Crystal & Symmetry & Case & Method & Remark & Result & experiment \\
\hline
GaIn$_{2}$Mg & I$\bar{4}$m2 & - & r2SCAN & - & a 4.419 Å; c 9.124 Å; ρ 6.032 g/cc; mean NN distance 3.125 Å; minimum distance between any two atoms 3.125 Å & - \\
Hf$_{2}$Mg$_{2}$Ti & I4/mmm & point defect Li$_{\mathrm{Mg}}$, 1 in 10 & r2SCAN & - & a 3.019 Å; c 23.18 Å; average of the 12 shortest interatomic distances from the doping site 3.170 Å; volume change per atom -0.486 % & - \\
Al$_{4}$Pt$_{2}$TaTi & Pmm2 & - & r2SCAN & - & a 3.673 Å; unit-cell parameter b 3.959 Å; c 8.490 Å & - \\
Pd$_{2}$PtSc$_{5}$ & Fmmm & - & r2SCAN & - & a 9.592 Å; unit-cell parameter b 9.592 Å; c 13.91 Å & - \\
AsGa$_{3}$P$_{2}$ & P3m1 & point defect In$_{\mathrm{Ga}}$ (site 2 of 6), 1 in 24 & r2SCAN & - & a 3.906 Å; c 19.33 Å; average of the 4 shortest interatomic distances from the doping site 2.525 Å; volume change per atom 1.045 % & - \\
Cl$_{6}$K$_{2}$LiSc & I4/m & point defect Ba$_{\mathrm{K}}$, 1 in 10 & r2SCAN & - & a 6.958 Å; c 10.27 Å; average of the 8 shortest interatomic distances from the doping site 3.262 Å; volume change per atom 0.376 % & - \\
Ag2FeGeSe4 & Pm & Al substituting for Ge, 1 in 4 & r2SCAN & - & a 6.814 Å; unit-cell parameter b 7.940 Å; c 7.302 Å; average of the 4 shortest interatomic distances from the doping site 2.397 Å; volume change per atom -0.236 % & - \\
CsRbCdHgSb2 & P3m1 & Zn substituting for Hg, 1 in 4 & r2SCAN & - & a 4.834 Å; c 11.46 Å; average of the 3 shortest interatomic distances from the doping site 2.679 Å; volume change per atom -1.112 % & - \\
rocksalt InP & - & point defect Te$_{\mathrm{P}}$, 1 in 27 & r2SCAN & - & a 5.522 Å; average of the 6 shortest interatomic distances from the doping site 2.943 Å; volume change per atom 1.453 % & - \\
anti-CdI2-type CTa$_{2}$ & - & point defect Ge$_{\mathrm{Ta}}$, 1 in 18 & r2SCAN & - & a 3.098 Å; c 4.975 Å; average of the 3 shortest interatomic distances from the doping site 2.581 Å; volume change per atom -0.120 % & - \\
scheelite-type BaMoO4 & I41/a & - & r2SCAN & - & a 5.616 Å; c 12.75 Å & a = 5.58, c = 12.82 Å (scheelite, synchrotron powder X-ray diffraction) \\
HgGa2Po4 & I-4 & - & r2SCAN & - & a 6.375 Å; c 12.25 Å & - \\
MoNiAs & P-62m & Ge substituting for As (3-fold site), 1 in 9 & r2SCAN & - & a 5.971 Å; c 3.893 Å; average of the 3 shortest interatomic distances from the doping site 2.310 Å; volume change per atom -0.012 % & - \\
Bi$_{3}$STe$_{2}$ & P$\bar{3}$m1 & point defect Si$_{\mathrm{Bi}}$ (next to 3 Bi), 1 in 18 & r2SCAN+D3(BJ) & - & a 4.293 Å; c 23.80 Å; average of the 3 shortest interatomic distances from the doping site 2.711 Å; volume change per atom -1.325 % & - \\
Mo$_{8}$Ta$_{3}$W & P1 & - & r2SCAN & - & a 5.292 Å; unit-cell parameter b 6.376 Å; c 6.934 Å & - \\
Al$_{3}$As$_{4}$In$_{2}$Sb & I$\bar{4}$m2 & - & r2SCAN & - & a 4.200 Å; c 29.78 Å & - \\
Ir$_{3}$La$_{8}$SeTe$_{4}$ & R$\bar{3}$m & - & r2SCAN & - & a 8.699 Å; c 22.76 Å & - \\
ThCr2Si2-type As$_{2}$Rh$_{2}$Sr & - & point defect Sb$_{\mathrm{As}}$, 1 in 10 & r2SCAN & - & a 4.067 Å; c 12.26 Å; average of the 4 shortest interatomic distances from the doping site 2.615 Å; volume change per atom 1.708 % & - \\
MoS$_{2}$Te$_{6}$W$_{3}$ & Pmm2 & - & r2SCAN+rVV10 & - & a 3.439 Å; unit-cell parameter b 13.98 Å; c 5.963 Å & - \\
chalcopyrite AgGaSe$_{2}$ & - & - & r2SCAN & - & a 6.016 Å; c 11.00 Å & a = 5.96 Å \\
Cl$_{2}$K & C2/m & - & HSE06 & - & a 20.58 Å; unit-cell parameter b 4.401 Å; c 4.478 Å; ρ 1.806 g/cc; mean NN distance 2.697 Å; β (conventional cell) 94.26 ° & - \\
Cs$_{2}$GaLi$_{3}$O$_{4}$ & Ibam & point defect Se$_{\mathrm{O}}$, 1 in 16 & HSE06 & - & a 5.101 Å; unit-cell parameter b 10.13 Å; c 12.40 Å; average of the 4 shortest interatomic distances from the doping site 2.456 Å; volume change per atom 7.401 % & - \\
chalcopyrite CuInTe$_{2}$ & - & point defect Pb$_{\mathrm{In}}$, 1 in 8 & r2SCAN & doubtful: the k-mesh, or the interpolation on it, may be too coarse & a 6.294 Å; c 12.43 Å & - \\
Ba4Cu3O6Se & Im-3m & - & r2SCAN & - & a 7.845 Å & - \\
ordered Hf$_{0.5}$Zr$_{0.5}$N & Pmmn & point defect W$_{\mathrm{Hf}}$, 1 in 8 & r2SCAN & - & a 3.145 Å; unit-cell parameter b 5.469 Å; c 5.448 Å; average of the 6 shortest interatomic distances from the doping site 2.206 Å; volume change per atom -1.058 % & - \\
Mg$_{5}$O$_{6}$Zn & P$\bar{4}$m2 & point defect N$_{\mathrm{O}}$ (site 1 of 3), 1 in 12 & HSE06 & - & a 5.579 Å; c 5.625 Å; average of the 4 shortest interatomic distances from the doping site 2.016 Å; volume change per atom 0.772 % & - \\
BiNiY & I$\bar{4}$m2 & under +2% of biaxial strain in the (001) plane & PBEsol & - & a 4.609 Å; c 6.335 Å & - \\
Mo$_{2}$Se$_{5}$TeV & Cm & - & r2SCAN+D3(BJ) & - & a 16.24 Å; unit-cell parameter b 3.347 Å; c 7.651 Å; ρ 6.633 g/cc; mean NN distance 2.523 Å; β (conventional cell) 112.9 ° & - \\
ordered LaP$_{0.25}$As$_{0.75}$ & Cmmm & - & r2SCAN & - & a 8.718 Å; unit-cell parameter b 12.33 Å; c 4.358 Å; ρ 5.754 g/cc; mean NN distance 3.071 Å; average distance between As and its 6 nearest neighbours 3.089 Å & - \\
Hf2Sn2S5Se3 & Pm & As substituting for S (site 2 of 5), 1 in 10 & r2SCAN+D3(BJ) & - & a 6.408 Å; unit-cell parameter b 3.704 Å; c 12.09 Å; average of the 3 shortest interatomic distances from the doping site 2.661 Å; volume change per atom -0.813 % & - \\
PtRhTiZn & I$\bar{4}$m2 & point defect Mn$_{\mathrm{Rh}}$, 12.5% Mn & r2SCAN & - & a 4.021 Å; c 7.086 Å; average of the 12 shortest interatomic distances from the doping site 2.746 Å; volume change per atom 0.326 % & - \\
CoNi$_{2}$PdSi$_{4}$ & Pm & point defect Pt$_{\mathrm{Ni}}$ (6-fold site), 12.5% Pt & r2SCAN & - & a 5.300 Å; unit-cell parameter b 3.305 Å; c 5.816 Å; average of the 6 shortest interatomic distances from the doping site 2.420 Å; volume change per atom 1.794 % & - \\